Computed values

orthorhombic Cu2Bi2HfO4SeS (Cmcm) | r2SCAN | volume 14.9 Å³ per atom
orthorhombic Fe-Co-Pt compound FeCoPt (Cmcm) | MACE-MPA-0 (machine-learned potential) | volume 13.1 Å³ per atom
orthorhombic lanthanum yttrium tin nitride La4Y2Sn3N2 (Imm2) | SevenNet-0 (machine-learned potential) | volume 28.5 Å³ per atom
dehydroxylated pyrophyllite (Al2Si4O11) (P-1) | rVV10 | volume 13.2 Å³ per atom; vs observed: volume 13.06 Å³/atom (diffraction)
cubic Y-Zn-In compound Y2ZnIn (Fm-3m) | r2SCAN+SOC | volume 24.7 Å³ per atom
tetragonal barium titanium nitride BaTiN2 (P4/nmm) | PBEsol | volume 15.5 Å³ per atom
tetragonal Ag-Cu compound Ag2Cu (P4/nmm) | EAM (force field) | volume 15.6 Å³ per atom
cubic molybdenum manganese arsenide MoMnAs (F-43m) | r2SCAN | volume 14.7 Å³ per atom
rhombohedral Mn-Fe-Pd-Ni compound MnFe2Pd3Ni3 (R32) | PBEsol | volume 12.5 Å³ per atom
monoclinic Y6Bi3TeSe2 (C2/m) | r2SCAN | volume 28.6 Å³ per atom
tetragonal potassium uranium oxide K2UO4 (I4/mmm) | r2SCAN | volume 17.8 Å³ per atom; vs observed: volume 17.62 Å³/atom (diffraction)
triclinic Au-Cu-Ag-In compound Au2Cu3AgIn8 (P1) | PBEsol | volume 20.2 Å³ per atom
orthorhombic lead copper oxide PbCu2O3 (Cmmm) | r2SCAN | volume 13.7 Å³ per atom
monoclinic NaHCl2 (C2/m) | PET-OMAD-S (machine-learned potential) | volume 23.1 Å³ per atom
orthorhombic Cu2HgSnSe2S2 (Fmm2) | PBEsol | volume 22.6 Å³ per atom
triclinic BaAg2SnSe3Te (P1) | SevenNet-l3i5+D3(BJ) (machine-learned potential) | volume 28.2 Å³ per atom
orthorhombic Ga2AlN2P (Imm2) | PBEsol | volume 13.7 Å³ per atom
ZrTiN2 (P-3m1) | PET-MAD-S 1.6 (machine-learned potential) | volume 10.8 Å³ per atom
monoclinic Mg4SnTeSe4 (Cm) | PET-OMat-S (machine-learned potential) | volume 30.2 Å³ per atom
orthorhombic nickel indium antimonide Ni4InSb (Cmcm) | PBEsol | volume 13.9 Å³ per atom
cubic W-Cr compound WCr3 (Fm-3m) | r2SCAN | volume 12.6 Å³ per atom
tetragonal Cs2NbCl4Br2 (I4/mmm) | PET-OMat-S (machine-learned potential) | volume 35.4 Å³ per atom
orthorhombic Mn-Cu-Pt-Pd compound MnCuPt8Pd6 (Cmmm) | PET-OMat-S (machine-learned potential) | volume 15.1 Å³ per atom
monoclinic Cd4Hg2S3Te3 (Cm) | PET-OMAD-S (machine-learned potential) | volume 29.3 Å³ per atom